* Sn2CdPbTe4 (010) in C2/m, 6.6 Å film: HSE06 hybrid DFT calculated band gap Eg 0.33 eV
* BiTeSe4 in P-1, sheet, 3 layers: rVV10 calculated band gap Eg 0.00 eV
* PtSr2H6 (110) in Cmce, 5.1 Å film: GGA-PBEsol calculated band gap Eg 2.16 eV
* TlFe2Se2 in I4/mmm: HSE12s calculated band gap Eg 0.00 eV
* Bi4Sc5Se in I4/mmm: HSE06 hybrid DFT calculated band gap Eg 0.00 eV
* ScYSi (100) in I4/mmm, 6.3 Å film: HSE06 hybrid DFT calculated band gap Eg 0.00 eV
* Fe4TaHf5 in P4/mmm: PBEsol+DMFT calculated band gap Eg 0.00 eV
* Y4CN in Imma: HSE06 hybrid DFT calculated band gap Eg 0.00 eV
* Ba2SrV2O8 in R-3m: HSE06 hybrid DFT calculated band gap Eg 5.45 eV
* ZnSc3N (10-10) in R-3c, 7.1 Å film: BEEF-vdW calculated band gap Eg 0.00 eV
* Sn2Au3Sb in C2/c: HSE06 hybrid DFT calculated band gap Eg 0.00 eV
* AlB2 in P6/mmm, (10-11) surface, 18.3 Å film: DFT-LDA calculated band gap Eg 0.00 eV
* Pd2MgSr (11-20) in R-3m, 6.8 Å film: N12 calculated band gap Eg 0.00 eV
* LaBaNO (11-20) in R3m, 5.7 Å film: PBEsol+D3 calculated band gap Eg 0.75 eV
* Y2Pt6P in R-3m, (0001) surface, 11.3 Å film: HISS calculated band gap Eg 0.00 eV
* Bi3SbO2S4 in Cm: HSE06 hybrid DFT calculated band gap Eg 2.00 eV
* Al3Ag5, (100) film, about 9 Å thick ({103} on the underlying tetragonal axes), with Au for the outermost Ag: HSE12 calculated band gap Eg 0.00 eV
* In5Ga3Te2Se4S2 in Pm: r2SCANh calculated band gap Eg 1.50 eV
* InPd3 in P6_3/mmc: GGA-PBEsol calculated band gap Eg 0.00 eV
* PtPdGe (100) in P4/nmm, 7.7 Å film: HSE06 hybrid DFT calculated band gap Eg 0.00 eV
* SnGaIr2Ba (100) in P4/nmm, 8.9 Å film: r2SCAN meta-GGA calculated band gap Eg 0.00 eV
* cesium uranate in I4/mmm: HSEsol calculated band gap Eg 3.74 eV
* Fe4ULiP4 in Cmmm: HSE06 hybrid DFT calculated band gap Eg 0.00 eV
* NiSrSi2 in R3m: HSE06 hybrid DFT calculated band gap Eg 0.00 eV
* MgZn3S4 in Cm, (010) surface, 5.8 Å film: HISS calculated band gap Eg 4.45 eV [expt.: Zn0.75Mg0.25S (alloy, P63mc): band gap 3.95 eV (film, 300 K, optical transmission)]
* Sc3GeTe2 in Fddd: DFT-LDA calculated band gap Eg 0.00 eV
* VCaB4 in P6/mmm: r2SCAN+rVV10 calculated band gap Eg 0.00 eV
* MoUC2 (001) in Pnma, 11.0 Å film: HSE06 hybrid DFT calculated band gap Eg 0.00 eV
* Au2CsP (010) in Cmcm, 21.6 Å film: r2SCAN meta-GGA calculated band gap Eg 1.19 eV
* Pd2Ta (001) in I4/mmm, 8.4 Å film: GGA-PBEsol calculated band gap Eg 0.00 eV
* Zr3Hf2ScN6 (010) in C2/m, 9.6 Å film: HSE06 hybrid DFT calculated band gap Eg 0.00 eV
* Cu3AgNi in Cm: HISS calculated band gap Eg 0.00 eV